Simulation summary

DFT (PBEsol) predicts that a 2D form of Cd<sub>2</sub>AsI (on the lattice of Cd2AsBr) has a calculated band gap E$_{g}$ of 0.20 eV. r²SCAN+rVV10 gives Ta3SbS10 (P4mm) a calculated band gap E$_{g}$ of 0.00 eV. HSE06@PBE gives cubic calcium magnesium germanide CaMgGe (F-43m) (-1% biaxial strain parallel to (111)) a calculated band gap E$_{g}$ of 1.11 eV. HSEsol gives rhombohedral gallium scandium oxide GaScO$_{3}$ (R-3) (fixed GaAlO$_{3}$ cell) a calculated band gap E$_{g}$ of 6.78 eV. DFT (r2SCAN) predicts that orthorhombic sodium nickel oxide Na$_{2}$NiO$_{2}$ (Immm) (+3% uniaxial deformation along [100]) has a calculated band gap E$_{g}$ of 1.16 eV. DFT (PBE) gives Ba2AlVO6 (Pmm2) (on the lattice of Ba2FeVO6) a calculated band gap E$_{g}$ of 0.41 eV. HSE06@PBE predicts that rhombohedral gallium aluminum oxide GaAlO$_{3}$ (R3) has a calculated band gap E$_{g}$ of 5.39 eV. Experiment gives GaAlO3 (alloy, R-3c) a band gap of 6.45 eV (film, XPS energy-loss onset). DFT (r2SCAN) predicts that Sc4InN5 (R-3m) (-0.75% uniaxial strain along [11-20]) has a calculated band gap E$_{g}$ of 0.80 eV. GW (G0W0@PBE) gives Sn3PtS6Se2 (Cm) (at 1 GPa) a calculated band gap E$_{g}$ of 1.27 eV. MS2 gives HfPtSi (F-43m) (+2% biaxial strain in the (110) plane) a calculated band gap E$_{g}$ of 1.04 eV. DFT (r2SCAN) gives trigonal ordered PtS$_{0.5}$Se$_{1.5}$ (P3m1) (+1.2% uniaxial deformation along [11-20]) a calculated band gap E$_{g}$ of 0.00 eV. PBE0@PBE predicts that rhombohedral NbTaLiAgO$_{6}$ (R3) (+1% uniaxial deformation along [0001]) has a calculated band gap E$_{g}$ of 4.99 eV. DFT (PBEsol) gives wurtzite CuCl (P63mc) (-3% biaxial strain in the (0001) plane) a calculated band gap E$_{g}$ of 0.70 eV. Experimentally, unstrained CuCl (phase not stated) has a band gap of 3.4 eV (4.2 K, direct). DFT (PBEsol) gives monoclinic Ni$_{3}$PtGe$_{2}$Si$_{2}$ (Pm) (-0.75% biaxial strain parallel to (001)) a calculated band gap E$_{g}$ of 0.00 eV. LDA (VWN) predicts that wurtzite AlN (P63mc) has a calculated band gap E$_{g}$ of 4.26 eV. In experiments on it, the band gap is 5.9 eV (wurtzite, 300 K). DFT (PBEsol) predicts that trigonal cadmium mercury zinc telluride CdHgZnTe$_{3}$ (P3m1) (-2.4% biaxial strain parallel to (0001)) (remark: doubtful: the gap is so narrow that the bands may be crossed or inverted) has a calculated band gap E$_{g}$ of 0.06 eV. DFT (LDA) predicts that orthorhombic ordered Ga$_{0.25}$In$_{0.75}$Sb (Amm2) (+3.6% uniaxial deformation along [010]) has a calculated band gap E$_{g}$ of 0.00 eV. DFT (r2SCAN) predicts that tetragonal lead tin titanium oxide Pb$_{2}$SnTiO$_{6}$ (P4mm) has a calculated band gap E$_{g}$ of 2.51 eV. DFT (r2SCAN) predicts that Ni2Zn2PAs (P4mm) has a calculated band gap E$_{g}$ of 0.00 eV. HSE06@PBE gives orthorhombic lead zirconium hafnium oxide Pb$_{2}$ZrHfO$_{6}$ (Pmm2) (+1% biaxial strain parallel to (001)) a calculated band gap E$_{g}$ of 3.21 eV. AM05+U gives monoclinic TiSi$_{2}$O$_{6}$ (C2) a calculated band gap E$_{g}$ of 4.34 eV. B3LYP gives CuAu-ordered In$_{0.5}$Ga$_{0.5}$P (P-4m2) a calculated band gap E$_{g}$ of 1.87 eV. Experimentally, In0.5Ga0.5P (alloy, F-43m) has a band gap of 1.85 eV (direct). SCAN gives hexagonal tantalum hafnium carbide TaHfC$_{2}$ (P-6m2) (fixed TaNbC$_{2}$ cell) a calculated band gap E$_{g}$ of 0.00 eV. HSE06@PBE gives orthorhombic bismuth gallium aluminum sulfide Bi$_{2}$Ga$_{2}$Al$_{2}$S$_{9}$ (Pbam) a calculated band gap E$_{g}$ of 2.23 eV.